- MoReS₂Se₂ in Cm, +2% biaxial strain parallel to (100): PBE+D3(BJ) longest Se–neighbour distance in the first coordination sphere 2.594 Å, (100) out-of-plane strain -1.601 %
- silver lanthanum tantalum oxide AgLaTa₂O₇ in P4/mmm: SevenNet-l3i5 (machine-learned potential) (remark: without LO-TO splitting) top zone-centre optical mode 837 cm⁻¹
- K2NiF4-type Sr₂ZrO₄, -1.5% biaxial strain parallel to (001): HSE06@PBE calculated lowest direct band-gap energy E_dir 5.450 eV
- TiNb₃Li₄ intermetallic in Im3̄m, -2% biaxial strain parallel to (111): LDA electronic DOS in a window of about ±0.2 eV centered on the Fermi energy 0.523 states/eV per atom, strain energy Es 7.022 meV/atom, mean in-plane stress σ∥ (positive = tensile) -3.678 GPa
- WSSe, isolated sheet: MS2 (remark: doubtful) CBM depth below vacuum 3.38 eV
- lead fluoride PbF₂ in Fm3̄m: PBE volume per atom 18.2 Å3/atom [experiment: volume 18.02 Å³/atom (diffraction)]
- ZrRuC in P-62m: PBE electronic DOS in a window of about ±0.2 eV centered on the Fermi energy 0.502 states/eV per atom
- tungsten tin sulfide WSnS₄ in Imma, -2% biaxial strain parallel to (001): PBEsol volume per atom 21.7 Å3/atom
- MnFeAs in P-62m, at 6 GPa: PBEsol volume per atom 12.1 Å3/atom [experiment: MnFeAs (P-62m) at ambient pressure: volume 13.38 Å³/atom (diffraction)]
- BaCaSn2O6 in P4/mmm: PBE lowest zone-center optical phonon frequency (negative if imaginary) -125.5 cm⁻¹, one-third of the trace of the high-frequency dielectric tensor 4.626, long-wavelength index of refraction (isotropic average) 2.151
- hexagonal K₂CO₃, +1.5% [0001] uniaxial strain: PBE (remark: without LO-TO splitting) top zone-centre optical mode 1370 cm⁻¹
- strontium titanium tin oxide Sr₂TiSnO₆ in Fm3̄m, 3 GPa: HSE06 calculated lowest direct band-gap energy E_dir 4.807 eV